Simulation summary

| formula | space group | case | lab value | theory | remark | result |
|---|---|---|---|---|---|---|
| ordered Sn$_{0.2}$Ge$_{0.4}$Si$_{0.4}$ | Cm | - | - | LDA | - | density of states within about 0.4 eV of the Fermi level 0.102 states/eV per atom |
| YRu3B2 | P6/mmm | neutral Ru vacancy, 36-atom cell | - | r²SCAN | - | density of states within about 0.4 eV of the Fermi level 0.599 states/eV per atom |
| WGeSi | I4mm | - | - | r²SCAN | - | density of states within about 0.4 eV of the Fermi level 0.152 states/eV per atom |
| HfSnS$_{2}$Se$_{2}$ | - | atomically thin sheet | - | PBE | doubtful | density of states within about 0.4 eV of the Fermi level 0.146 states/eV per atom |
| ordered Si$_{1.5}$Sn$_{0.25}$Ge$_{0.25}$C | P1 | - | - | r²SCAN | - | density of states within about 0.4 eV of the Fermi level 0.186 states/eV per atom |
| Lu-Fe compound LuFe$_{2}$ | Fd$\bar{3}$m | - | ordered moment = 1.7 μB (C15 cubic Laves, for Fe, neutron diffraction) | LAK | - | density of states within about 0.4 eV of the Fermi level 0.653 states/eV per atom; spin polarisation near the Fermi level -50.14 %; largest spin moment on one atom 2.413 μB |
| ordered TiGaSn$_{0.5}$Ge$_{0.5}$ | P4mm | substitutional cadmium impurity at the tin site (CdSn), 1 in 4 | - | PBEsol | - | density of states within about 0.4 eV of the Fermi level 0.631 states/eV per atom |
| Co3Ni4Cu3 | P3m1 | Fe substituting for Co (next to 6 Co and 6 Ni), 16.7% Fe | - | r²SCAN | - | density of states within about 0.4 eV of the Fermi level 0.730 states/eV per atom; spin polarisation near the Fermi level -57.07 %; net spin moment of the cell 16.71 μB; largest spin moment on one atom 2.834 μB |
| Hf-Al compound HfAl | P$\bar{6}$m2 | - | - | WC | - | density of states within about 0.4 eV of the Fermi level 0.933 states/eV per atom |
| NbWS$_{3}$Se | C2/m | - | - | vdW-DF2 | doubtful | density of states within about 0.4 eV of the Fermi level 0.475 states/eV per atom |
| MnP-type palladium monosilicide | Pnma | - | - | LDA | - | density of states within about 0.4 eV of the Fermi level 0.283 states/eV per atom |
| CoNi2Cu3 | P3m1 | Ga substituting for Ni (next to 6 Cu and 6 Ni), 12.5% Ga | - | LDA | - | density of states within about 0.4 eV of the Fermi level 0.818 states/eV per atom; spin polarisation near the Fermi level -40.18 %; net spin moment of the cell 8.083 μB; largest spin moment on one atom 1.483 μB |
| Ti$_{3}$VC$_{2}$N$_{2}$ | C2/m | - | - | PBE | - | density of states within about 0.4 eV of the Fermi level 0.411 states/eV per atom |
| TiRuO4 | P-421m | N substituting for O (next to 1 Ru and 2 Ti), 12.5% N | - | PBE | - | density of states within about 0.4 eV of the Fermi level 0.531 states/eV per atom |
| GaAlNAs | P3m1 | - | - | PBE | - | density of states within about 0.4 eV of the Fermi level 0.088 states/eV per atom |
| infinite-layer CaCuO$_{2}$ | - | - | - | LDA | - | density of states within about 0.4 eV of the Fermi level 0.170 states/eV per atom |
| strontium palladium arsenide SrPd$_{2}$As$_{2}$ | I4/mmm | substitutional tin impurity at the arsenic site (SnAs), 1 in 10 | - | PBEsol | - | density of states within about 0.4 eV of the Fermi level 0.431 states/eV per atom |
| ordered Ta$_{0.5}$Nb$_{0.5}$MoP$_{2}$ | Amm2 | substitutional tungsten impurity at the molybdenum site (WMo) (site 1 of 2), 1 in 6 | - | PBE | doubtful: it relaxed to a cell whose proportions differ from the given one's by over 8% | density of states within about 0.4 eV of the Fermi level 0.430 states/eV per atom |
| zirconium aluminum carbide Zr$_{5}$Al$_{2}$C$_{3}$ | C2/m | - | - | PBEsol | - | density of states within about 0.4 eV of the Fermi level 0.352 states/eV per atom |
| sodium platinum boride NaPt$_{3}$B | P6/mmm | neutral vacant sodium site (VNa) (14-fold site), 30-atom cell | - | r2SCAN+D3(BJ)-ATM | - | density of states within about 0.4 eV of the Fermi level 0.278 states/eV per atom |
| cobalt nickel silicide CoNiSi$_{4}$ | P4/mmm | substitutional arsenic impurity at the silicon site (AsSi), under -1% of biaxial strain in the (001) plane, 12.5% As | - | PBEsol | - | density of states within about 0.4 eV of the Fermi level 0.205 states/eV per atom |
| D019 WCo$_{3}$ | - | neutral nitrogen interstitial (N$_\text{i}$), 24-atom cell | - | r²SCAN | - | density of states within about 0.4 eV of the Fermi level 0.660 states/eV per atom; spin polarisation near the Fermi level 1.28 %; net spin moment of the cell 10.45 μB; largest spin moment on one atom 0.818 μB |
| zirconium tantalum niobium nitride Zr$_{2}$TaNb$_{5}$N$_{5}$ | Pmm2 | - | - | r²SCAN | - | density of states within about 0.4 eV of the Fermi level 0.551 states/eV per atom |
| C14 HfAl$_{2}$ | - | substitutional tantalum impurity at the hafnium site (TaHf), 1 in 12 | - | PBEsol | - | density of states within about 0.4 eV of the Fermi level 0.359 states/eV per atom |